{"formula": "Ti3PbB", "sg": "#221", "xc": "r2SCAN+rVV10", "volume [Å³ per atom]": 16.2}
{"formula": "Sc2Au2Sn", "sg": "#127", "xc": "DFT-r2SCAN", "volume [Å³ per atom]": 20.4}
{"formula": "D022 TiAl3", "sg": "I4/mmm", "xc": "r2SCAN+rVV10", "volume [Å³ per atom]": 15.6}
{"formula": "LaRhGe2", "sg": "#63", "xc": "r2SCAN+rVV10", "volume [Å³ per atom]": 20.4}
{"formula": "Ga27As26P", "sg": "F-43m", "xc": "DFT-r2SCAN", "volume [Å³ per atom]": 22.6}
{"formula": "Ga16AsN15", "sg": "P3m1", "xc": "r2SCANh", "volume [Å³ per atom]": 11.8}
{"formula": "Mg26NiO27", "sg": "#225", "xc": "DFT-r2SCAN", "volume [Å³ per atom]": 9.2}
{"formula": "CsCl-type ScAu", "measured": "volume 19.14 Å³/atom (diffraction)", "xc": "DFT-r2SCAN", "volume [Å³ per atom]": 19.4}
{"formula": "Sr2CuO2Cl", "sg": "#166", "measured": "Sr2CuO2Cl (P3121): volume 21.34 Å³/atom (diffraction)", "xc": "r2SCAN+rVV10", "volume [Å³ per atom]": 20.9}
{"formula": "Zn16NS15", "sg": "#217", "case": "spin-unpolarized", "xc": "DFT-r2SCAN", "volume [Å³ per atom]": 18.9}
{"formula": "HfSi31", "sg": "#217", "xc": "DFT-HSE06", "volume [Å³ per atom]": 20.6}
{"formula": "AlB2-type zirconium diboride", "measured": "volume 10.18 Å³/atom (diffraction)", "xc": "r2SCAN+rVV10", "volume [Å³ per atom]": 10.2}
{"formula": "LiSc2Os", "sg": "#225", "xc": "DFT-r2SCAN", "volume [Å³ per atom]": 17.2}
{"formula": "ScAu2In", "sg": "#225", "measured": "volume 18.73 Å³/atom (diffraction)", "xc": "DFT-PBEsol", "volume [Å³ per atom]": 18.7}
{"formula": "Ca15MnS16", "sg": "#229", "xc": "DFT-r2SCAN", "volume [Å³ per atom]": 22.8}
{"formula": "LiRhIn2", "sg": "#225", "xc": "r2SCAN+rVV10", "volume [Å³ per atom]": 16.7}